DFT results

When vacancy-ordered double perovskite Rb2HfCl6 [Fm-3m] is calculated with HSE06, the calculated least direct gap is 5.41 eV. When SnZn<sub>2</sub>S<sub>4</sub> [I-42m] is calculated with r2SCAN, the volume is 22.5 Å³/atom. When TiCs<sub>2</sub>Br<sub>6</sub> [Fm-3m] is calculated with r2SCAN+rVV10, the net magnetic moment is 0.00 μB/atom. We ran r2SCAN+rVV10 on TiCs<sub>2</sub>Cl<sub>6</sub> [Fm-3m] and found that its volume is 29.0 Å³/atom. Measurements on it find a volume of 29.64 Å³/atom (diffraction). We ran HSE06 on vacancy-ordered double perovskite ZrCs<sub>2</sub>Cl<sub>6</sub> and found that its calculated least direct gap is 4.97 eV. Experimentally, ZrCs2Cl6 (Fm-3m) has an optical gap of 4.77 eV (nanostructure, UV-visible absorption onset). When chalcopyrite GaAgS<sub>2</sub> [I-42d] is calculated with r2SCAN+rVV10, the volume is 21.2 Å³/atom. As measured, GaAgS2 (I-42d) has a volume of 21.30 Å³/atom (diffraction). We ran evGW0 from PBE on MgAg<sub>2</sub>I<sub>4</sub> [I-42m] and found that its least direct gap by evGW0 is 4.10 eV. We ran r2SCAN on Cu<sub>2</sub>BaGe<sub>2</sub> [I4/mmm] and found that its volume is 20.1 Å³/atom. When Sr<sub>2</sub>SbBr [R-3m] is calculated with HSE06, the calculated least direct gap is 1.61 eV. When full-Heusler MnCo<sub>2</sub>Si is calculated with r2SCAN, the shear modulus is 129 GPa and the Young's modulus is 328 GPa. We ran a fit to the RPA's screening (on r2SCAN's bands) on BeGa2S4 [I-42m] and found that its inverse range of the screening is 1.28 Å⁻¹. We ran r2SCAN+rVV10 on Ca<sub>2</sub>PI [R-3m] and found that its net magnetic moment is 0.00 μB/atom. We ran a fit to the RPA's screening (on r2SCAN's bands) on MgIn2S4 [I-42m] and found that its inverse range of the screening is 1.20 Å⁻¹. When MnLaSi<sub>2</sub> [Cmcm] is calculated with r2SCAN, the shear modulus is 62 GPa and the Young's modulus is 150 GPa. We ran r2SCAN+rVV10 on TiNa<sub>2</sub>Cl<sub>6</sub> [Fm-3m] and found that its density is 2.37 g/cm³ and its cohesive energy is 3.60 eV/atom. When Ba2PBr [R-3m] is calculated with HSE06, the calculated least direct gap is 1.88 eV. When BiBa<sub>2</sub>Cl [R-3m] is calculated with r2SCAN+rVV10, the volume is 39.5 Å³/atom. When parkerite-type Bi<sub>2</sub>Rh<sub>3</sub>Se<sub>2</sub> is calculated with r2SCAN, the volume is 21.2 Å³/atom. When chalcopyrite CuAlS2 [I-42d] is calculated with r2SCAN, the formation energy is -0.97 eV/atom. When BiRh [Pnma] is calculated with r2SCAN, the shear modulus is 45 GPa and the Young's modulus is 120 GPa. When Sr<sub>2</sub>PI [R-3m] is calculated with r2SCAN+rVV10, the net magnetic moment is 0.00 μB/atom. We ran r2SCAN+rVV10 on vacancy-ordered double perovskite SnCs<sub>2</sub>Cl<sub>6</sub> [Fm-3m] and found that its density is 3.65 g/cm³, its energy above competing phases is -95 meV/atom and its cohesive energy is 3.32 eV/atom. When InLuSe<sub>2</sub> [R-3m] is calculated with r2SCAN+rVV10, the calculated band gap is 0.68 eV. We ran r2SCAN on ZrMn4Si2 [P42/mnm] and found that its density is 6.14 g/cm³, its energy above competing phases is 21 meV/atom, its cohesive energy is 4.44 eV/atom and its states at Fermi level is 0.49 per eV per atom.